DFT results

MnNi2F6 (P312, #149); PBE; magnetic moment: 0.6 μB/atom
SnMn2CsAs3 (Pmm2, #25); r2SCAN+rVV10; ρ_calc: 5.20 g/cm³; energy relative to the most stable decomposition products: 109 meV per atom; E_coh: 3.29 eV/atom; DOS at EF: 0.18 per eV per atom
NpLiF6 (Fm-3m, #225); r²SCAN (remark: the magnetic order is undecided); largest atomic magnetic moment: 1.77 μB; saturation magnetization: 0.17 T; energy gain of the FM state over the most stable alternative spin configuration: 0.0 meV per magnetic atom
Be18Al2SiC11 (P-3m1); r²SCAN; calculated minimum direct band gap: 1.42 eV
Ca2SrSiH2 (Pnma, #62); r²SCAN; cell volume per atom: 22 Å3/atom
Ru2RbO4F3 (Cm, #8); r2SCAN+rVV10; maximum altermagnetic splitting ΔE_max: 0.21 eV; average AM spin splitting: 0.049 eV; E(lowest non-altermagnetic order) − E(lowest altermagnetic order): 0.1 meV per magnetic atom
CaCoO5As (P-1, #2), NM calculation; r²SCAN; E_form: -1.9 eV/atom
tetragonal GdOBr; PBE; largest atomic magnetic moment: 6.78 μB; saturation magnetization: 0.00 T; energy gain of the FM state over the most stable alternative spin configuration: -7.3 meV per magnetic atom
ScF3 (Fd-3m); r²SCAN; ρ_calc: 2.11 g/cm³; energy relative to the most stable decomposition products: 26 meV per atom; E_coh: 5.90 eV/atom [experimental value: ScF3 (Pm-3m): cohesive energy 5.86 eV per atom (heats of formation); ScF3 (rhombohedral): density 2.5 g/cm³]
SrF2 (Pnma, #62); PBEsol ΔSCF estimate; estimated EC − E_5d(Ce³⁺): 0.38 eV
SnPt2Tm (P6_3/mmc, #194); r²SCAN (remark: 4f moments left out); magnetic moment: 0.0 μB/atom
CaSrLi2H6 (Fm-3m, #225); r2SCAN+rVV10; magnetic moment: 0.0 μB/atom
VMnNaO4 (Fdd2, #43); r2SCAN+U; ρ_calc: 3.62 g/cm³
SnTi3 (Pm-3m, #221); r²SCAN; ρ_calc: 5.91 g/cm³; energy relative to the most stable decomposition products: 41 meV per atom; E_coh: 4.63 eV/atom; DOS at EF: 0.84 per eV per atom [experimental value: SnTi3 (P63/mmc): density 6 g/cm³]
Fe2BaSe4 (I4/m, #87); r2SCAN+rVV10; ρ_calc: 5.31 g/cm³; energy relative to the most stable decomposition products: -59 meV per atom; E_coh: 4.28 eV/atom
Bi2Br3F3 (C2/m, #12); PBE; cell volume per atom: 26 Å3/atom
KAsF6 (R-3, #148); r²SCAN; shear modulus G: 11 GPa; Young's modulus of elasticity: 28 GPa
MnF2 (Pa-3, #205); PBE; ρ_calc: 4.18 g/cm³; E_coh: 4.38 eV/atom [experimental value: MnF2 (P42/mnm): density 3.98 g/cm³ (given as specific gravity), cohesive energy 294.8 kcal/mol]
AuRhCa2 (Fm-3m, #225); r²SCAN; magnetic moment: 0.0 μB/atom
CuS2 (P42/mnm); r²SCAN; cell volume per atom: 22 Å3/atom [experimental value: CuS2 (P21): volume 15.46 Å³/atom (293 K, diffraction)]
FeNaAs (P4/nmm, #129); PBEsol; ρ_calc: 4.96 g/cm³; DOS at EF: 0.23 per eV per atom
VO2 (P2_1/c, #14); r²SCAN; ρ_calc: 4.72 g/cm³; energy relative to the most stable decomposition products: 14 meV per atom; E_coh: 6.07 eV/atom; DOS at EF: 0.22 per eV per atom [experimental value: VO2 (monoclinic, P21/c): cohesive energy 5.9241 eV per atom (0 K); VO2 (tetragonal, P42/mnm): density 4.65 g/cm³ (theoretical density)]
Li2TiO3 (C2/m); r²SCAN; calculated bandgap: 3.5 eV
MgLi2Ge (Fm-3m, #225); HSE06; magnetic moment: 0.0 μB/atom
NaBiF6 (R-3); r²SCAN; calculated minimum direct band gap: 3.94 eV
NiS2 (P2_1/c, #14); PBE; cell volume per atom: 20 Å3/atom [experimental value: NiS2 (Pa-3): volume 15.32 Å³/atom (295 K, diffraction)]
OsMoTa2 (Fm-3m, #225); PBEsol; ρ_calc: 16.87 g/cm³; DOS at EF: 0.277 per eV per atom
InTlBr2 (R-3m, #166); HSE06; calculated bandgap: 2.3 eV
InZn2Y2H2 (P4bm, #100); r²SCAN; ρ_calc: 6.09 g/cm³; E_coh: 3.14 eV/atom; DOS at EF: 0.265 per eV per atom
SnMgBa (P4/nmm, #129); r²SCAN; B0: 33 GPa
CuZr2H2 (I4/mmm, #139); r²SCAN; cell volume per atom: 12 Å3/atom
NaAuS (Cmme); r2SCAN+rVV10; ρ_calc: 6.04 g/cm³; E_coh: 3.40 eV/atom